| compound | space group | case | method | remark | result | experiment |
|---|---|---|---|---|---|---|
| AlCo3 | R-3m | - | PBEsol+DMFT | - | computed VBM–CBM gap 0.00 eV | - |
| La$_2$NiLiGe$_4$ | Amm2, No. 38 | - | mBEEF | doubtful: it includes the strain energy of another functional's geometry | ΔH$_f$ -0.76 eV per atom | - |
| selenium monosulfide (SeS) | P1, No. 1 | - | rev-vdW-DF2 | doubtful: it relaxed to a cell whose proportions differ from the given one's by over 8% | electron band mass 0.26 m0 | - |
| Mg4IrPtAl2 | P-6m2 | at 6 GPa | WC | - | average DOS within approximately ±0.2 eV of the Fermi level 0.443 states/eV per atom | - |
| V$_3$InN | Cmcm, No. 63 | - | r²SCAN+rVV10 | - | average DOS within approximately ±0.2 eV of the Fermi level 0.765 states/eV per atom | - |
| Li$_3$POSe$_3$ | Cm, No. 8 | - | PBEsol | - | volume per atom 19.0 A^3/atom | - |
| AgNCO | Cmcm, No. 63 | - | r²SCAN+D3(BJ) | - | lattice parameter a 3.610 Å; lattice parameter b 10.96 Å; unit-cell edge length c 5.842 Å; calculated density 4.306 g/cm3; mean NN distance 1.437 Å; shortest O–X distance (X in the first shell) 1.241 Å | a = 3.88, b = 10.752, c = 5.804 Å (crystal structure redetermination, on the paper's own axes), density 4.107 g/cm³ (orthorhombic, single crystal, X-ray density, X-ray diffraction) |
| Ba$_2$ZnF$_6$ | I4/mmm, No. 139 | -2% biaxial strain in the (110) plane | DD-RSH-CAM | - | computed min. direct gap 11.31 eV | - |
| RhNi$_3$Ag$_2$ | Amm2, No. 38 | - | HSE06 | - | volume per atom 14.3 A^3/atom | - |
| SrAuO$_2$ | C2/m, No. 12 | -1% uniaxial strain along [010] | evGW@r²SCAN | - | computed VBM–CBM gap 3.68 eV | - |
| PdAgCuS$_4$ | Imma, No. 74 | - | r²SCAN | - | volume per atom 18.7 A^3/atom | - |
| Ni2Co7 | Immm | - | PET-OMat-S (machine-learned potential) | - | bulk modulus 170 GPa | - |
| YAuZn$_4$ | F$\bar{4}$3m, No. 216 | on the lattice of YRhZn4 | r²SCAN+rVV10 | - | average DOS within approximately ±0.2 eV of the Fermi level 0.523 states/eV per atom | - |
| LiCd$_2$AlSe$_4$ | I$\bar{4}$, No. 82 | - | PET-MAD-S 1.6 (machine-learned potential) | - | bulk modulus 44 GPa | - |
| Ta$_3$Mo$_2$CN$_4$ | P3m1, No. 156 | - | HSE06 | - | wavenumber of the lowest-lying optical phonon at the Brillouin zone centre (negative if imaginary) 87.11 1/cm | - |
| Be$_4$Zn$_2$Se$_5$Te | P3m1, No. 156 | - | LDA | - | hole effective mass (harmonic mean over directions) 0.365 m0 | - |
| Mn$_4$Ru$_3$Al | Immm, No. 71 | on the lattice of Mn4Fe3Al | PBEsol | - | magnetization M 0.68 μB per atom | - |
| C$_{28}$H$_{10}$F$_8$Se$_4$ | P2$_1$/c, No. 14 | - | rVV10 | - | ΔH$_f$ -0.25 eV per atom | - |
| Nb$_5$Pt | C2/m, No. 12 | - | PBEsol | - | wavenumber of the lowest-lying optical phonon at the Brillouin zone centre (negative if imaginary) 109.6 1/cm | - |
| Sn3CuAu2 | R-3c | - | SevenNet-l3i5 (machine-learned potential) | - | bulk modulus 75 GPa | - |
| Ba$_4$MgAgSn$_4$ | Cm, No. 8 | - | r²SCAN | - | average DOS within approximately ±0.2 eV of the Fermi level 0.401 states/eV per atom | - |
| Hf$_2$CrNi | P4/mmm, No. 123 | - | SevenNet-0 (machine-learned potential) | - | wavenumber of the lowest-lying optical phonon at the Brillouin zone centre (negative if imaginary) 76.83 1/cm | - |
| Sn$_2$Ge$_2$SSe$_3$ | Cmmm, No. 65 | - | PET-OMat-S (machine-learned potential) | - | bulk modulus 49 GPa | - |
| CdPO$_2$F | P2$_1$/m, No. 11 | - | vdW-DF2 | - | ΔH$_f$ -1.71 eV per atom | - |
| ε-Au$_3$In | - | - | r²SCAN+SOC | doubtful: it includes the strain energy of another functional's geometry | ΔH$_f$ -0.14 eV per atom | - |
| Ga2Al3P5 | Cm | +1.5% uniaxial strain along [100] | r²SCAN | - | maximum distance from Al to its first-shell neighbors 2.385 Å; mean lateral strain ε$_{lat}$ -0.296 % | - |
| silica (SiO$_2$) | I4$_1$/amd, No. 141 | - | LDA | - | computed min. direct gap 6.775 eV | SiO2 (P42/mnm): optical gap 8.75 eV (single crystal, 290 K, optical absorption threshold) |
| MnNbSe$_3$ | P2$_1$/m, No. 11 | - | rVV10 | - | computed VBM–CBM gap 0.00 eV | - |
| WRu$_2$Pt | Amm2, No. 38 | - | PBEsol | - | volume per atom 14.3 A^3/atom | - |
| RbIn$_2$TiCl$_6$ | R3, No. 146 | +0.75% biaxial strain in the (0001) plane | PBEsol | - | out-of-plane strain normal to (0001) -1.653 % | - |
| full-Heusler MnCo$_2$Al | - | -1.5% biaxial strain in the (001) plane | LDA | - | magnetization M 1.00 μB per atom | unstrained MnCo2Al (Fm-3m): saturation moment per atom 1 μB |
| Sr$_2$HgAsSb | Cmc2$_1$, No. 36 | +0.5% biaxial strain in the (001) plane | GW (G0W0 from r²SCAN) | - | computed VBM–CBM gap 0.42 eV | - |